Simulation summary

compound; space group; case; theory; mean atomic volume [Å^3/atom]; experiment
monoclinic C4HClN2S2; No. 14; under 0.5 GPa pressure; PET-OMat-S+D3(BJ) (machine-learned potential); 16; C4HClN2S2 (P21/c) at ambient pressure: volume = 16.40 Å³/atom (100 K, diffraction)
cubic Na3SbSe4; I-43m; at 3 GPa; GGA-PBEsol; 23; Na3SbSe4 (I-43m) at ambient pressure: volume = 26.38 Å³/atom (diffraction)
triclinic C7H9NO2Se; No. 1; -; r2SCAN+D3(BJ); 10; -
monoclinic Tl2RuCl2Br4; No. 12; -; GGA-PBEsol; 27; -
orthorhombic Hf4Au4BiSb3; No. 42; -; r2SCAN+D3(BJ); 23; -
monoclinic ordered SnSe0.6Te0.4; No. 12; under 1.5 GPa pressure; mBEEF; 28; -
tetragonal SmAg2Ge2; No. 139; (001) biaxial strain, ε = +2%; MACE-MPA-0 (machine-learned potential); 21; -
MgCeRu2P2; P-3m1; -; HSE06 hybrid DFT; 16; -
tetragonal Fe8Ag; No. 139; -; GGA-PBEsol; 12; -
tetragonal FePt3Zn2; No. 123; -; SOGGA; 14; -
stannite Ag2ZnSiSe4; No. 121; -; GGA-PBEsol; 24; -
KTcBr6; R-3; -; GGA-PBEsol; 31; -